At the r²SCAN with spin–orbit coupling level, hexagonal Al3BC [No. 194] shows a r2SCAN gap with the coupling of 0.70 eV.
At the r²SCAN with spin–orbit coupling level, tetragonal Ca4PbPo5 [No. 139] shows a r2SCAN gap with the coupling of 0.18 eV.
According to r²SCAN with spin–orbit coupling, tetragonal Sr2Cu2ZnO2S2 [No. 139] has a r2SCAN gap with the coupling of 1.27 eV. In experiments on Sr2Cu2ZnO2S2 (I4/mmm), the band gap is 2.5 eV.
At the r²SCAN with spin–orbit coupling level, orthorhombic Al2HfO5 [No. 63] shows a r2SCAN gap with the coupling of 5.82 eV.
At the r²SCAN with spin–orbit coupling level, monoclinic NaLiCuBr3 [No. 11] shows a r2SCAN gap with the coupling of 2.19 eV.
According to r²SCAN with spin–orbit coupling, KCeAgSe3 [P21/m] has a r2SCAN gap with the coupling of 0.25 eV.
According to r²SCAN with spin–orbit coupling, tetragonal Li2BeSiTe4 [No. 82] has a r2SCAN gap with the coupling of 1.56 eV.
According to r²SCAN with spin–orbit coupling, monoclinic Sr2CdO2Cl2 [No. 12] has a r2SCAN gap with the coupling of 3.84 eV.
At the r²SCAN with spin–orbit coupling level, (NH4)2PdBr6 [Fm-3m] shows a r2SCAN gap with the coupling of 0.42 eV.
At the r²SCAN with spin–orbit coupling level, tetragonal Ca8As5H [No. 82] shows a r2SCAN gap with the coupling of 1.59 eV.
According to r²SCAN with spin–orbit coupling, Fr2TlYCl6 [Fm-3m] has a r2SCAN gap with the coupling of 4.21 eV.
At the r²SCAN with spin–orbit coupling level, tetragonal ScIn3F6 [No. 87] shows a r2SCAN gap with the coupling of 2.14 eV.
According to r²SCAN with spin–orbit coupling, monoclinic RbScGeTe3 [No. 11] has a r2SCAN gap with the coupling of 0.79 eV.
At the r²SCAN with spin–orbit coupling level, Pb2O(OH)I [C2/m] shows a r2SCAN gap with the coupling of 1.99 eV.
According to r²SCAN with spin–orbit coupling, orthorhombic CaGa4Se7 [No. 31] has a r2SCAN gap with the coupling of 2.34 eV.
According to r²SCAN with spin–orbit coupling, monoclinic NaLaSiS4 [No. 4] has a r2SCAN gap with the coupling of 3.17 eV.